{"compound": "NbCs3O4", "space_group": "I-42m, tetragonal", "method": "r²SCAN", "Debye temperature derived from elastic moduli [K]": 132.2}
{"compound": "Bi2MgCaRb2", "space_group": "P-4m2, tetragonal", "method": "PBEsol", "remark": "without LO-TO splitting", "maximum zone-center phonon frequency (no LO-TO splitting) [cm^-1]": 205}
{"compound": "CrSrF6", "space_group": "Fm-3m, cubic", "method": "PBEsol", "electronic density of states near the Fermi level (within about 0.2 eV) [states/eV per atom]": 0.971, "spin polarisation in the vicinity of the Fermi level [%]": 100, "Hill shear modulus [GPa]": 19.90, "Young's modulus (Voigt–Reuss–Hill average) [GPa]": 53.12, "second-order elastic constant C11 [GPa]": 138.8, "second-order elastic constant C12 [GPa]": 11.01}
{"compound": "ZrCuP2", "space_group": "P4/nmm, tetragonal", "system": "under 1.5 GPa", "method": "r²SCAN", "electronic density of states near the Fermi level (within about 0.2 eV) [states/eV per atom]": 0.309}
{"compound": "hexagonal tantalum diboride", "system": "[0001]–[11-20] shear strain: +1.2%", "method": "r2SCAN-L", "theoretical Eg [eV]": 0.0, "experiment": "unstrained TaB2 (P6/mmm): band gap 0 eV (metallic, no gap)"}
{"compound": "D019 Fe3Ge", "space_group": "P63/mmc", "system": "-1.2% uniaxial strain along [0001]", "method": "LDA", "total magnetic moment per atom [μ_B/atom]": 1.4, "experiment": "unstrained Fe3Ge (hexagonal DO19, P63/mmc): saturation moment per atom 1.637 μB (5 K, VSM magnetometry)"}
{"compound": "AlGaPSb", "space_group": "P3m1, trigonal", "method": "PBEsol", "Hill shear modulus [GPa]": 32.44, "Young's modulus (Voigt–Reuss–Hill average) [GPa]": 82.93, "second-order elastic constant C11 [GPa]": 103.9, "second-order elastic constant C12 [GPa]": 43.15, "second-order elastic constant C13 [GPa]": 31.55, "second-order elastic constant C33 [GPa]": 143.1}
{"compound": "Ir4La2Mg3Ca", "space_group": "C222, orthorhombic", "method": "MACE-MPA-0 (machine-learned potential)", "formation enthalpy [eV/atom]": -0.4}
{"compound": "trirutile zinc tantalate", "method": "B3PW91", "strong-absorption edge at α = 10 × 10⁴ cm⁻¹ [eV]": 5.216, "power reflection coefficient at 589 nm [%]": 13.83, "refractive index n (λ = 589 nm)": 2.184, "extinction coefficient k at 589 nm": 0.000, "refractive index n (λ = 193 nm)": 2.901, "extinction coefficient k at 193 nm": 1.422}
{"compound": "GaPdU", "space_group": "P-62m, hexagonal", "method": "SevenNet-0 (machine-learned potential)", "formation enthalpy [eV/atom]": -0.4}
{"compound": "SiCl3", "space_group": "R-3, rhombohedral", "system": "(0001) plane strained biaxially by -1.6%", "method": "HSE12", "theoretical minimum direct band gap [eV]": 6.965}
{"compound": "MnRhTe", "space_group": "F-43m", "method": "PBEsol+DMFT", "largest persistent d-electron local moment in the paramagnet [μB]": 3.891, "largest unscreened (instantaneous) d-shell local moment [μB]": 3.991}
{"compound": "carbon dioxide (CO2)", "space_group": "P42/mnm, tetragonal", "system": "initial structure: P42/mnm", "method": "SCAN+rVV10", "atomic volume [Å^3/atom]": 13, "experiment": "CO2 (Pa-3): volume 14.82 Å³/atom (150 K, diffraction)"}
{"compound": "SnWSr4O8", "space_group": "P4/mmm, tetragonal", "system": "+4.5% strain along the [100] axis, no transverse cell relaxation", "method": "PBEsol", "electronic density of states near the Fermi level (within about 0.4 eV) [states/eV per atom]": 0.245, "total energy per atom referenced to zero strain [meV/atom]": 20.60, "uniaxial normal stress (compression negative) [GPa]": 9.430}
{"compound": "Ti3Mo2Al", "space_group": "P4/mmm", "system": "at 4 GPa", "method": "v2-sregTM", "electronic density of states near the Fermi level (within about 0.2 eV) [states/eV per atom]": 1.005}
{"compound": "CrTaF6", "space_group": "I4/mmm", "method": "HSE06", "theoretical Eg [eV]": 0.7}
{"compound": "strontium thioaluminate (SrAl2S4)", "space_group": "I422, tetragonal", "method": "PBEsol", "theoretical minimum direct band gap [eV]": 3.796}
{"compound": "Sn2ZnMgP4O16", "space_group": "C2/m, monoclinic", "method": "WC", "remark": "doubtful: it includes the strain energy of another functional's geometry", "formation enthalpy [eV/atom]": -2.0}
{"compound": "AgY2Mg", "space_group": "P4mm, tetragonal", "method": "PET-OMat-S (machine-learned potential)", "lowest zone-centre optic mode frequency (negative when imaginary) [cm^-1]": 90.20}
{"compound": "SnZrPb2O6", "space_group": "P4/mmm, tetragonal", "method": "evGW0@r2SCAN", "theoretical Eg [eV]": 2.9}
{"compound": "PtRh5", "space_group": "P-62m, hexagonal", "method": "PET-OMat-S (machine-learned potential)", "remark": "without LO-TO splitting", "maximum zone-center phonon frequency (no LO-TO splitting) [cm^-1]": 231}
{"compound": "Pt2SrAs", "space_group": "I-42d, tetragonal", "method": "PBEsol", "atomic volume [Å^3/atom]": 26}
{"compound": "ScSb2O4Cl", "space_group": "P4/mmm, tetragonal", "method": "PBEsol", "second-order elastic constant C13 [GPa]": 37.90, "second-order elastic constant C33 [GPa]": 105.5, "second-order elastic constant C44 [GPa]": 33.87, "Hill-averaged Poisson ratio": 0.263, "aggregate compressional wave velocity VP [km/s]": 5.372, "transverse elastic wave velocity in the polycrystal [km/s]": 3.048}
{"compound": "PbSrBaF6", "space_group": "Imm2, orthorhombic", "system": "[100] axis strained uniaxially by -2%", "method": "PBEsol", "total energy per atom referenced to zero strain [meV/atom]": 1.690, "uniaxial normal stress (compression negative) [GPa]": -1.422}
{"compound": "Sn6Ag2AuPd", "space_group": "P2, monoclinic", "system": "[100] axis strained uniaxially by +1.6%", "method": "r²SCAN", "a [Å]": 6.057, "lattice constant b [Å]": 6.450, "c [Å]": 6.675, "density [g/cc]": 8.694, "mean distance to the closest neighbouring atom [Å]": 2.775, "minimum first-shell distance around Sn [Å]": 2.725}
{"compound": "Cd5Mg2Te7", "space_group": "R3m, rhombohedral", "system": "(0001) plane strained biaxially by +1.5%", "method": "HSE06", "theoretical Eg [eV]": 1.7}
{"compound": "AlPtLaO6", "space_group": "P312, trigonal", "method": "rev-vdW-DF2", "electronic density of states near the Fermi level (within about 0.2 eV) [states/eV per atom]": 0.897}
{"compound": "In2GaAlP4", "space_group": "R3m", "method": "PBEsol", "formation enthalpy [eV/atom]": -0.3}
{"compound": "hexagonal Laves phase Os2Y", "system": "(0001) plane strained biaxially by +2.4%", "method": "r²SCAN", "atomic volume [Å^3/atom]": 18}
{"compound": "Ga7InSe7S", "space_group": "P3m1, trigonal", "system": "(0001) plane strained biaxially by +3%", "method": "r2SCAN+D3(BJ)", "(0001) out-of-plane strain [%]": -1.793}
{"compound": "Ba2SnO2Te2", "space_group": "P21/m", "method": "PBEsol", "strong-absorption edge at α = 10 × 10⁴ cm⁻¹ [eV]": 2.309, "power reflection coefficient at 589 nm [%]": 24.75, "refractive index n (λ = 589 nm)": 2.928, "extinction coefficient k at 589 nm": 0.369, "refractive index n (λ = 193 nm)": 1.483, "extinction coefficient k at 193 nm": 1.510}
{"compound": "Ga3In2As2Sb3", "space_group": "R3m, rhombohedral", "system": "(0001) plane strained biaxially by +0.8%", "method": "PET-OMAD-S+D3(BJ) (machine-learned potential)", "total energy per atom referenced to zero strain [meV/atom]": 1.151, "average in-plane normal stress (+ tensile, − compressive) [GPa]": 0.826}